Measurements on unstrained SiC (2H, P63mc) find a band gap of 3.3 eV.
Task: estimate the HSE06@PBE result for 2H-SiC (+1% biaxial strain in the (0001) plane).
Answer: theoretical VBM–CBM gap 3.31 eV

Measurements on HfS2 (P-3m1) find a band gap of 2.06 eV (20 K, transmittance and thermoreflectance).
Q: What does vdW-DF-C09 give for 1T-HfS₂ [P-3m1, no. 164]?
A: The theoretical VBM–CBM gap is 0.70 eV.

Q: What does RPBE give for a 2D slab of GaOCl?
A: The theoretical VBM–CBM gap is 1.30 eV.

Task: estimate the PBEsol result for rhombohedral ZnSnAsSb [R3m, no. 160] (-1% uniaxial strain along [1-100]).
Answer: theoretical VBM–CBM gap 0.00 eV

Task: estimate the PBE result for a 2D slab of NbWS₂Se₂ (+0.5% uniaxial strain along a shortest lattice vector).
Answer: theoretical VBM–CBM gap 0.00 eV

Q: What does HSE06@PBE give for PbAl2HfO6 [R32]?
A: The theoretical VBM–CBM gap is 3.69 eV.

Q: What does PBE+D3(BJ) give for monoclinic ordered WSe₁.₇₅Te₀.₂₅ [Pm, no. 6] (-0.8% biaxial strain in the (001) plane)?
A: The theoretical VBM–CBM gap is 0.81 eV.

Task: estimate the LDA result for rhombohedral Ag₂Cu₃NiSn₂ intermetallic [R3m, no. 160] (at 4.5 GPa).
Answer: theoretical VBM–CBM gap 0.00 eV

Q: What does r2SCAN give for ScBi2FeO6 [R3] (-1% biaxial strain in the (0001) plane) (remark: not the ground state)?
A: The theoretical VBM–CBM gap is 1.93 eV.

Experiment gives HgTe (F-43m) a band gap of 0 eV (a semimetal, at an unstated temperature).
Q: What does r2SCANh give for zincblende HgTe?
A: The theoretical VBM–CBM gap is 0.00 eV.

Q: What does PBEsol give for a 2D slab of SnVS₂Se₂ (on the lattice of SnHfS2Se2)?
A: The theoretical VBM–CBM gap is 0.00 eV.

Task: estimate the PW91 result for orthorhombic RbLaZr₂O₆ (rubidium lanthanum zirconium oxide) [Amm2, no. 38] (+1.6% biaxial strain in the (001) plane).
Answer: theoretical VBM–CBM gap 3.08 eV

Experiment gives unstrained ZnSe (cubic, F-43m) a band gap of 2.6 eV.
Q: What does PBEsol0 give for zinc-blende ZnSe [F-43m] (+0.5% biaxial strain in the (001) plane)?
A: The theoretical VBM–CBM gap is 2.47 eV.

Q: What does GW (G₀W₀@PBE) give for orthorhombic TiSiO₄ [Cmmm, no. 65] (on the lattice of SnSiO4)?
A: The theoretical VBM–CBM gap is 2.63 eV.

Task: estimate the HSE06@PBE result for monoclinic GaB₄P₅ [Cm, no. 8] (+2.4% biaxial strain in the (001) plane, other dimensions held).
Answer: theoretical VBM–CBM gap 1.27 eV

Q: What does PBEsol give for LiCdC12 [P6/mmm]?
A: The theoretical VBM–CBM gap is 0.00 eV.

Q: What does HSE06 give for a 2D slab of Hf₂Zr₂Se₃S₅ (+3% biaxial strain in its plane)?
A: The theoretical VBM–CBM gap is 1.90 eV.

Q: What does rev-vdW-DF2 give for WMoTe4 [P-6m2] (+2.4% shear strain between [1-100] and [0001])?
A: The theoretical VBM–CBM gap is 0.74 eV.

Task: estimate the LDA (VWN) result for orthorhombic ordered Ta₀.₅Nb₀.₅P [Imm2, no. 44] (-1% uniaxial strain along [010]).
Answer: theoretical VBM–CBM gap 0.00 eV

Task: estimate the r2SCAN result for CaCdSn6S8 [P-42m] (on the lattice of CaCdZn6S8).
Answer: theoretical VBM–CBM gap 0.00 eV

Task: estimate the PBE0@PBE result for trigonal Hf₂Zr₂SnS₁₀ (hafnium zirconium tin sulfide) [P-3m1, no. 164] (-0.75% biaxial strain in the (0001) plane).
Answer: theoretical VBM–CBM gap 2.34 eV

Q: What does PBE give for cubic ZrCo₂ intermetallic [Fd-3m, no. 227] (on the lattice of TiCo2)?
A: The theoretical VBM–CBM gap is 0.00 eV.

Task: estimate the HSEsol result for rhombohedral InPO₃ [R32, no. 155].
Answer: theoretical VBM–CBM gap 1.80 eV

Q: What does HSE06@PBE give for orthorhombic Bi₂WO₆ (bismuth tungsten oxide) [Aea2, no. 41] (-0.8% uniaxial strain along [001])?
A: The theoretical VBM–CBM gap is 3.31 eV.

Q: What does PBE give for orthorhombic B₄N₃As [Pmm2, no. 25]?
A: The theoretical VBM–CBM gap is 0.00 eV.

Experimentally, In0.5Ga0.5N (alloy, wurtzite, P63mc) has a band gap of 1.75 eV (film, 295 K, optical absorption).
Task: estimate the SCAN result for hexagonal ordered In₀.₅Ga₀.₅N [P-6m2, no. 187].
Answer: theoretical VBM–CBM gap 0.15 eV

Q: What does PBEsol give for tetragonal ZnSnGe₂O₄ [I4mm, no. 107]?
A: The theoretical VBM–CBM gap is 0.75 eV.

Task: estimate the LAK result for hexagonal ordered Ge₀.₅Si₀.₅O₂ [P-6m2, no. 187].
Answer: theoretical VBM–CBM gap 4.94 eV

Task: estimate the PBE result for trigonal InGaAl₂N₄ (indium gallium aluminum nitride) [P3m1, no. 156] (+3% uniaxial strain along [0001], other dimensions held).
Answer: theoretical VBM–CBM gap 0.88 eV

Task: estimate the WC result for PtNi5Si3 [Amm2].
Answer: theoretical VBM–CBM gap 0.00 eV

Task: estimate the LDA result for rhombohedral Fe₂PI [R-3m, no. 166].
Answer: theoretical VBM–CBM gap 0.00 eV

Q: What does HSE06@PBE give for trigonal ordered In₀.₅Ga₀.₅Se [P3m1, no. 156]?
A: The theoretical VBM–CBM gap is 1.18 eV.